r2SCAN meta-GGA predicts that Na2LaGe4 (Immm) has a heat of formation of -0.4 eV per atom.
r2SCAN meta-GGA gives MnFeAl (P4/nmm, #129) a volume of 13 Å³/atom.
r2SCAN meta-GGA predicts that Zr₃SiC (Cmcm, #63) has a theoretical density of 6.04 g/cc, an energy relative to the most stable decomposition products of 28 meV per atom, a cohesive energy Ec of 6.75 eV per atom and a D(EF) of 0.52 per eV per atom.
HSE06 hybrid DFT gives Y₃GaN₂ (P6₃/mmc, #194) a heat of formation of -1.4 eV per atom.
r2SCAN meta-GGA predicts that the Y₃SnTe₂(101̄) surface (C2/c, #15) (remark: on (10−1), N next to Y, H to Sn and Y) has an Ea(NH₃* dissociation, r2SCAN) of 1.24 eV, a dissociative adsorption barrier of gas-phase NH₃ (r2SCAN) of 0.15 eV, a r²SCAN co-adsorption energy of adjacent NH₃ fragments of -0.43 eV and a transition-state (TS) energy for NH₃ splitting at the r2SCAN level of 0.15 eV.
DD-r2SCANH with spin-orbit coupling gives chalcopyrite AgGaSe₂ (I4̄2d, #122) a theoretical bandgap energy of 1.7 eV. In experiments on AgGaSe2 (I-42d), the band gap is 1.83 eV (chalcopyrite, 300 K).
r2SCAN+rVV10 predicts that the (10-10) surface of Zn3Al2S6 (R3) has a surface energy γ of 0.8 J m⁻².
r2SCAN+rVV10 predicts that Ag4ZrSe4 (I-42m) has a net spin moment of 0.0 μB/atom.
r2SCAN meta-GGA gives ScAlCO (R3̄m, #166) a bulk elastic modulus of 185 GPa.
HSE06 hybrid DFT predicts that cubic BaSnO₃ (Pm3̄m, #221) has a theoretical bandgap energy of 2.6 eV. When BaSnO3 (Pm-3m) is measured, the band gap is 3.0 eV.
r2SCAN meta-GGA gives PtSnSe (P213) an electronic dielectric permittivity εel (r2SCAN meta-GGA) of 21.37.
r2SCAN meta-GGA predicts that La₃NiZn₃ (Cmcm, #63) has a bulk elastic modulus of 52 GPa.
r2SCAN meta-GGA predicts that the Tb(SeO₃)Cl(010) surface (Pnma, #62) (remark: about 0.4 eV more on a face of like energy; 4f levels left out) has a semilocal EA of 2.61 eV and an ionization energy (IE) calculated with a semilocal XC functional of 7.74 eV.
HSE06 hybrid DFT predicts that SrTiN₂ (P4/nmm, #129) has a theoretical minimum vertical gap between the valence and conduction bands of 1.99 eV, a theoretical band gap including spin-orbit coupling of 1.97 eV, a theoretical density of 4.72 g/cc and an energy relative to the most stable decomposition products of -147 meV per atom. Experiment gives it a band gap of 1.63 eV (polycrystal, optical absorption edge).
r2SCAN meta-GGA predicts that Ti₄ZnIn₃ (P4/mmm, #123) has a theoretical density of 6.87 g/cc, an energy relative to the most stable decomposition products of 16 meV per atom, a cohesive energy Ec of 3.68 eV per atom and a D(EF) of 0.48 per eV per atom.
r2SCAN meta-GGA gives CuMgInTe₃ (P4̄, #81) a bulk elastic modulus of 45 GPa.
r2SCAN+D4 predicts that HoSeBr (Pmmn, #59) has a modulus of elasticity in shear of 16 GPa and a tensile modulus of 40 GPa.
r2SCAN+rVV10 gives the ordered Ge₀.₇₅Si₀.₂₅(110) surface (P4̄m2, #115) an ionization potential (IP) of 4.8 eV.
r2SCAN meta-GGA gives the (101) surface of NaLi3SiO4 (I4/m) (remark: may be polar) a surface energy γ of 0.9 J m⁻².
r2SCAN+rVV10 predicts that a neutral vacant cadmium site in CuCdAlTe₃ (Cm, #8) (Cd-rich) has a formation enthalpy of 1.3 eV.
r2SCAN meta-GGA gives La₂CuAl₇ (P4mm, #99) a ΔE for the lowest-energy site swap of two unlike atoms of -0.17 eV.
r2SCAN meta-GGA predicts that PrCoAl4 (Pmma) has a majority-minus-minority spin polarisation of the current of 0.00 %, a minimum plasma frequency over all directions of 1.75 eV, a largest plasma energy ħω_p along any direction of 2.06 eV, a ρ × λ of 50.2 10⁻¹⁶ Ω m², a minimum ρλ over the transport axes of 46.8 10⁻¹⁶ Ω m² and a (ρλ)_max (worst axis) of 58.6 10⁻¹⁶ Ω m².
r2SCAN+rVV10 gives Ba6AgO2 (C2/c) a theoretical bandgap energy of 0.0 eV.
r2SCAN+U gives orthorhombic InVO₄ a theoretical bandgap energy of 3.6 eV.